DFT results

With LDA, we obtain for Ga substituting for Si in willemite-II Si3N4 in I-43d (1 in 12) a calculated max. energy gap near E$_F$ of 3.787 eV and a calculated HOMO-LUMO energy gap ΔE$_{HL}$ of 0.000 eV. In the lab, undoped Si3N4 (amorphous) shows a band gap of 5.0 eV (stoichiometric).

Calculations on cubic CaTiO$_3$ with PBE0+D3(BJ) yield a calculated max. energy gap near E$_F$ of 4.162 eV and a calculated HOMO-LUMO energy gap ΔE$_{HL}$ of 4.162 eV. Experiment gives CaTiO3 (Pnma) a band gap of 3.4 eV (ceramic, approximate).

With HSE06@PBE, we obtain for sinoite (Si$_2$N$_2$O) a calculated max. energy gap near E$_F$ of 6.533 eV and a calculated HOMO-LUMO energy gap ΔE$_{HL}$ of 6.533 eV.

With HSE06@PBE, we obtain for a neutral F-site vacancy (V$_{F}$) in tetragonal LaOF (24-atom cell) a calculated max. energy gap near E$_F$ of 3.926 eV, a calculated HOMO-LUMO energy gap ΔE$_{HL}$ of 1.353 eV, a total spin magnetic moment of the cell of 1 μB and a highest spin moment of any atom of 0.046 μB.

With PBE0, we obtain for a Bi substitutional on S (Bi$_{S}$) (site 1 of 3) in ordered WSe$_{1.25}$S$_{0.75}$ in Cm (1 in 6) a calculated max. energy gap near E$_F$ of 0.929 eV and a calculated HOMO-LUMO energy gap ΔE$_{HL}$ of 0.000 eV.

With mBJ, we obtain for a Nb substitutional on W (Nb$_{W}$) in tetragonal Sr$_2$NiWO$_6$ (1 in 4) a calculated max. energy gap near E$_F$ of 2.555 eV and a calculated HOMO-LUMO energy gap ΔE$_{HL}$ of 0.000 eV. Experiment gives undoped Sr2NiWO6 (I4/m) a band gap of 3.17 eV (powder, diffuse reflectance).

Calculations on a S substitutional on Te (S$_{Te}$) in B1 BaTe (1 in 16) with HSE06@PBE yield a calculated max. energy gap near E$_F$ of 2.267 eV and a calculated HOMO-LUMO energy gap ΔE$_{HL}$ of 2.267 eV.

Calculations on Sc$_2$InN$_3$ in Immm with r²SCAN+D3(BJ) yield a calculated max. energy gap near E$_F$ of 1.546 eV and a calculated HOMO-LUMO energy gap ΔE$_{HL}$ of 1.546 eV.

With PBE0, we obtain for an Al substitutional on Zn (Al$_{Zn}$) in K$_4$ZnAs$_2$ in R$\bar{3}$m (1 in 4) a calculated max. energy gap near E$_F$ of 0.753 eV, a calculated HOMO-LUMO energy gap ΔE$_{HL}$ of 0.181 eV, a total spin magnetic moment of the cell of 1 μB and a highest spin moment of any atom of 0.022 μB.

With HSE06@PBE, we obtain for a neutral Na-on-Li antisite in NaLiNb2O6 in R3 (40-atom cell) a calculated max. energy gap near E$_F$ of 4.980 eV and a calculated HOMO-LUMO energy gap ΔE$_{HL}$ of 4.980 eV.

Calculations on a C substitutional on N (C$_{N}$) (site 4 of 4) in ordered Hf$_{1.5}$Zr$_{1.5}$N$_2$O$_3$ in Cm (12.5% C) with PBE0@PBE yield a calculated max. energy gap near E$_F$ of 2.513 eV, a calculated HOMO-LUMO energy gap ΔE$_{HL}$ of 1.498 eV, a total spin magnetic moment of the cell of 1 μB and a highest spin moment of any atom of 0.173 μB.

Calculations on a neutral S-site vacancy (V$_{S}$) (next to 3 Cd and 1 Zn) in ordered Cd$_{0.4}$Hg$_{0.2}$Zn$_{0.4}$S in R3m (30-atom cell) with PBEsol yield a calculated max. energy gap near E$_F$ of 0.772 eV and a calculated HOMO-LUMO energy gap ΔE$_{HL}$ of 0.772 eV.

Calculations on ordered Mg$_{0.5}$Zn$_{0.5}$O in P$\bar{4}$m2 with WC yield a calculated max. energy gap near E$_F$ of 1.878 eV and a calculated HOMO-LUMO energy gap ΔE$_{HL}$ of 1.878 eV. In the lab, Mg0.5Zn0.5O (alloy) shows a band gap of 4.5 eV (film).

With LDA, we obtain for an I substitutional on Se (I$_{Se}$) (site 3 of 3) in ordered MoS$_{0.5}$Se$_{1.5}$ in P3m1 (1 in 12) a calculated max. energy gap near E$_F$ of 0.292 eV and a calculated HOMO-LUMO energy gap ΔE$_{HL}$ of 0.000 eV.

With LDA, we obtain for a P substitutional on O (P$_{O}$) (next to 2 Cd and 4 Mg) in ordered Mg$_{0.5}$Cd$_{0.25}$Zn$_{0.25}$O in P4/mmm (1 in 16) a calculated max. energy gap near E$_F$ of 0.302 eV and a calculated HOMO-LUMO energy gap ΔE$_{HL}$ of 0.000 eV.

Calculations on PbSnF$_4$ in C222$_1$ with LDA yield a calculated max. energy gap near E$_F$ of 3.080 eV and a calculated HOMO-LUMO energy gap ΔE$_{HL}$ of 3.080 eV. As measured, PbSnF4 (fluorite, Fm-3m) has a band gap of 3.5 eV (quenched to room temperature).